DFT results

## monoclinic ordered Mg0.2Zn0.8Te in Cm, neutral Te vacancy (site 3 of 5), calculated in a cell of 30 atoms
r2SCAN results
average outward displacement of the defect's nearest neighbors: -0.324 Å
maximum host-atom displacement: 0.519 Å

## tetragonal BaPd2PAs in P4/mmm, neutral antisite Pd on the P sublattice, relative to the pure elements, supercell of 30 atoms
PBE results
remark: doubtful: it includes the strain energy of another functional's geometry
formation energy E_f: 0.60 eV

## CdMg3O4 in Cm, (010) surface, 6.7 Å film
PBE results
IP: 5.66 eV

## beta-GaSe in P6_3/mmc, freestanding sheet, 1L
PBE+D3(BJ) results
energy of cleavage: 0.30 J/m^2

## trigonal Ga3PAsSb in P3m1
PBEsol results
lowest zone-center optical phonon frequency (negative if imaginary): 44.15 cm^-1

## monoclinic AuAg3 in C2/m
EAM (force field) results
atomic volume: 16.9 A^3/atom

## monoclinic ordered Sn0.5Si2.5C in Cm, (0 1 0) facet, 8.9 Å slab
PBE results
WF: 4.73 eV

## monoclinic Pt2Pb7Sn in Cm
r2SCAN results
DOS near E_F (about ±0.4 eV): 0.475 states/eV per atom

## hexagonal ordered Mg1.5Zn0.5In in P-62m, (0 1 0) facet, 14.9 Å slab
PBE results
WF: 3.64 eV

## monoclinic TaWMoS6 in Cm, neutral antisite W on the S sublattice (site 5 of 6), calculated in a cell of 27 atoms
rev-vdW-DF2 results
DOS near E_F (about ±0.4 eV): 0.206 states/eV per atom

## orthorhombic WTiSi2 in Imm2
PBEsol results
cell length a: 3.085 Å
unit-cell edge length b: 7.837 Å
length of lattice vector c: 4.766 Å
calculated density: 8.296 g/cm^3
average nearest-neighbor distance: 2.563 Å
closest atom–atom distance: 2.560 Å

## fcc Ru
PBEsol+D3(BJ)-ATM results
atomic volume: 13.2 A^3/atom
experiment: Ru (P63/mmc): volume = 13.57 Å³/atom (diffraction)

## hexagonal ordered W0.375Mo0.625N in P-6m2, substitutional S on the N site (site 4 of 4), 12.5% S doping
r2SCAN results
cell length a: 2.874 Å
length of lattice vector c: 23.66 Å
average distance from the dopant site to its 6 nearest neighbors: 2.475 Å
relative change in volume per atom: 4.914 %

## Sr3ZrTi2O9 in Cmmm
LDA results
directionally averaged hole effective mass (harmonic mean): 1.274 m0

## LaBO3 in Pnma, (010) surface, 5.1 Å film
PBE+D3 results
remark: doubtful: it includes the strain energy of another functional's geometry
specific surface energy: 1.59 J/m^2

## CdCl2-type MnCl2
rev-vdW-DF2 results
remark: not the ground state
atomic volume: 22.4 A^3/atom

## cubic MnCr2O4 in Fd-3m, neutral Mn vacancy, relative to the pure elements, supercell of 28 atoms
PBE results
remark: doubtful
formation energy E_f: 2.27 eV

## orthorhombic Cs2Ga2Br3Cl3 in Fmm2, (1 1 0) facet, 15.0 Å slab
r2SCAN results
IP: 5.68 eV

## monoclinic CoPtGeSi in P2_1
LDA results
remark: doubtful: it includes the strain energy of another functional's geometry
ΔE_f: -0.34 eV/atom

## orthorhombic CoB in Pnma, (1 0 0) facet, 7.6 Å slab
rVV10 results
WF: 4.67 eV

## delafossite CuYO2 in R-3m, (11-20) facet, 3.5 Å slab
r²SCAN+rVV10 results
calculated electronic band gap: 2.75 eV
experiment: bulk CuYO2 (phase not stated): optical gap = 3.5 eV

## beta-H2NiO2, freestanding sheet, 1L
r²SCAN+rVV10 results
IP: 2.82 eV

## Ge5SiAsP5 in Cm
PBE+D3(BJ) results
bulk modulus: 43 GPa

## monoclinic Cd2Bi2O4BrCl in Pm
PBE+D3(BJ) results
bulk modulus: 45 GPa